Computed values

We ran DFT (r2SCAN) on LuLiO2 (I41/amd) and found that its density is 7.489 g cm⁻³, its average nearest-neighbour interatomic distance is 2.196 Å, its lattice constant a is 4.366 Å, its c-axis length is 9.951 Å and its Lu-site bond length averaged over the 6 nearest neighbours is 2.214 Å. In the lab, it shows a = 4.37, c = 9.995 Å (α-RELiO2 (α-FeLiO2 type)).
We ran DFT-PBEsol on Ga2Cd2Sr (I4/mmm) and found that its density is 6.595 g cm⁻³, its average nearest-neighbour interatomic distance is 2.770 Å, its lattice constant a is 4.488 Å, its c-axis length is 11.30 Å and its Ga-site bond length averaged over the 5 nearest neighbours is 2.694 Å.
When TiAl (titanium aluminide) (P-3m1) (4/4 superlattice) is calculated with DFT-PBEsol, the density is 3.767 g cm⁻³, the average nearest-neighbour interatomic distance is 2.812 Å, the lattice constant a is 2.881 Å, the c-axis length is 18.35 Å, the mean bond length at the Ti site for 12-fold coordination is 2.850 Å and the mean bond length at the Al site for 12-fold coordination is 2.865 Å. Measurements on TiAl (P4/mmm) find a density of 3.91 g/cm³.
When Cu2TlS2 (I4/mmm) is calculated with DFT-PBEsol, the density is 7.177 g cm⁻³, the average nearest-neighbour interatomic distance is 2.508 Å, the lattice constant a is 3.700 Å, the c-axis length is 13.37 Å and the Cu-site bond length averaged over the 4 nearest neighbours is 2.320 Å. Measurements on it find a = 3.777, c = 13.379 Å (diffraction).
We ran DFT-PBEsol on Al3Ag (P4/mmm) and found that its density is 4.823 g cm⁻³, its average nearest-neighbour interatomic distance is 2.818 Å, its lattice constant a is 2.857 Å, its c-axis length is 7.963 Å and its Ag-site bond length averaged over the 12 nearest neighbours is 2.822 Å.
We ran DFT-PBEsol on half-Heusler RuTaSb and found that its density is 11.68 g cm⁻³, its average nearest-neighbour interatomic distance is 2.651 Å, its lattice constant a is 6.123 Å and its Ta-site bond length averaged over the 4 nearest neighbours is 2.651 Å. Experimentally, it has a = 6.135 Å (experimental value quoted from Evers et al.).
When ZnMgO2 (P4/mmm) is calculated with DFT-PBEsol, the density is 5.283 g cm⁻³, the average nearest-neighbour interatomic distance is 2.119 Å, the mean bond length at the Mg site for 6-fold coordination is 2.122 Å and the mean bond length at the Zn site for 6-fold coordination is 2.122 Å.
When D022 niobium trialuminide is calculated with DFT-PBEsol, the density is 4.609 g cm⁻³, the average nearest-neighbour interatomic distance is 2.704 Å, the lattice constant a is 3.823 Å, the c-axis length is 8.569 Å and the Al-site bond length averaged over the 12 nearest neighbours is 2.815 Å. When NbAl3 (I4/mmm) is measured, a = 3.832, c = 8.597 Å (D0_22, polycrystal, about 0.9 at.% Ni dissolved, X-ray diffraction). When NbAl3 (DO22, I4/mmm) is measured, the density is 4.5 g/cm³ (approximate).
When rock-salt CsF (Fm-3m) is calculated with DFT-PBEsol, the density is 4.771 g cm⁻³, the average nearest-neighbour interatomic distance is 2.979 Å, the lattice constant a is 5.958 Å and the Cs-site bond length averaged over the 6 nearest neighbours is 2.979 Å. In experiments on CsF (Fm-3m), the density is 4.5 g/cm³ (B1) and a = 6.02 Å (293 K).
We ran DFT-PBEsol on fcc Ir (Fm-3m) and found that its density is 22.67 g cm⁻³, its average nearest-neighbour interatomic distance is 2.710 Å, its lattice constant a is 3.833 Å and its Ir-site bond length averaged over the 12 nearest neighbours is 2.710 Å. As measured, Ir (Fm-3m) has a density of 22.5 g/cm³ (given as specific gravity) and a = 3.839 Å (293 K).
When AlPt2Ti (P4mm) is calculated with DFT-PBEsol, the density is 12.51 g cm⁻³, the average nearest-neighbour interatomic distance is 2.579 Å, the lattice constant a is 3.393 Å, the c-axis length is 5.363 Å and the average Pt-site bond length (first coordination sphere) is 2.829 Å.
We ran DFT-PBEsol on Sc4NiPd3Sb4 (P-43m) and found that its density is 7.161 g cm⁻³, its average nearest-neighbour interatomic distance is 2.663 Å, its lattice constant a is 6.234 Å, its mean bond length at the Ni site for 8-fold coordination is 2.647 Å and its mean bond length at the Pd site for 8-fold coordination is 2.718 Å.
We ran DFT-PBEsol on face-centered cubic lanthanum and found that its density is 6.772 g cm⁻³, its average nearest-neighbour interatomic distance is 3.639 Å, its lattice constant a is 5.146 Å and its La-site bond length averaged over the 12 nearest neighbours is 3.639 Å. As measured, it has a density of 6.17 g/cm³ (β (cubic)) and a = 5.305 Å (fcc, polycrystal, 293 K, X-ray diffraction).
When antifluorite potassium selenide (Fm-3m) is calculated with DFT-PBEsol, the density is 2.361 g cm⁻³, the average nearest-neighbour interatomic distance is 3.299 Å, the lattice constant a is 7.619 Å and the Se-site bond length averaged over the 8 nearest neighbours is 3.299 Å. Experimentally, K2Se (Fm-3m) has a density of 2.29 g/cm³ and a = 7.676 Å (antifluorite).
We ran DFT-PBEsol on PbCa (P4/mmm) and found that its density is 7.152 g cm⁻³, its average nearest-neighbour interatomic distance is 3.383 Å, its mean bond length at the Ca site for 12-fold coordination is 3.446 Å and its mean bond length at the Pb site for 12-fold coordination is 3.446 Å.
When Li2HI (P4/mmm) is calculated with DFT-PBEsol, the density is 2.944 g cm⁻³, the average nearest-neighbour interatomic distance is 2.657 Å, the mean bond length at the H site for 6-fold coordination is 2.714 Å and the mean bond length at the I site for 6-fold coordination is 2.714 Å.
We ran DFT-PBEsol on NiMo (Pm-3m) and found that its density is 9.923 g cm⁻³, its average nearest-neighbour interatomic distance is 2.562 Å, its lattice constant a is 2.958 Å and its Mo-site bond length averaged over the 8 nearest neighbours is 2.562 Å.
We ran DFT-PBEsol on MgGeS3 (R-3) and found that its density is 3.413 g cm⁻³, its average nearest-neighbour interatomic distance is 2.410 Å, its lattice constant a is 6.172 Å, its c-axis length is 17.09 Å and its S-site bond length averaged over the 4 nearest neighbours is 2.490 Å.
We ran DFT-PBEsol on cubic strontium chloride and found that its density is 3.181 g cm⁻³, its average nearest-neighbour interatomic distance is 2.995 Å, its lattice constant a is 6.917 Å and its Cl-site bond length averaged over the 4 nearest neighbours is 2.995 Å. Experimentally, SrCl2 (Fm-3m) has a density of 3.052 g/cm³ (cubic, 298 K) and a = 6.98 Å (C1 (fluorite or antifluorite type)).
When CdK4Sb2 (R-3m) is calculated with DFT (r2SCAN), the density is 2.701 g cm⁻³, the average nearest-neighbour interatomic distance is 3.189 Å, the lattice constant a is 6.057 Å, the c-axis length is 29.75 Å and the average Sb-site bond length (first coordination sphere) is 2.660 Å.
When NaCl-type cesium iodide is calculated with DFT-PBEsol, the density is 3.860 g cm⁻³, the average nearest-neighbour interatomic distance is 3.823 Å, the lattice constant a is 7.646 Å and the Cs-site bond length averaged over the 6 nearest neighbours is 3.823 Å. In experiments on it, a = 7.66 Å (β, rock-salt). In experiments on CsI (Pm-3m), the density is 4.526 g/cm³ (given as specific gravity).
We ran DFT-PBEsol on Mg3CdTe4 (P-43m) and found that its density is 4.299 g cm⁻³, its average nearest-neighbour interatomic distance is 2.791 Å, its lattice constant a is 6.453 Å, its mean bond length at the Cd site for 4-fold coordination is 2.817 Å and its mean bond length at the Mg site for 4-fold coordination is 2.787 Å.
We ran DFT-PBEsol on rock-salt strontium selenide (uniaxial strain ε = -1.6% along [110]) and found that its density is 4.688 g cm⁻³, its average nearest-neighbour interatomic distance is 3.085 Å, its distance from strontium to the closest atom in its first coordination shell is 3.085 Å, its maximum distance from Sr to its first-shell neighbors is 3.101 Å and its mean lateral strain ε_lat is 0.435 %. Measurements on unstrained SrSe (Fm-3m) find a density of 4.54 g/cm³.
We ran DFT-PBEsol on YGa2N3 (I-4m2) and found that its density is 5.606 g cm⁻³, its average nearest-neighbour interatomic distance is 2.022 Å, its lattice constant a is 3.360 Å, its c-axis length is 14.19 Å and its Y-site bond length averaged over the 4 nearest neighbours is 2.204 Å.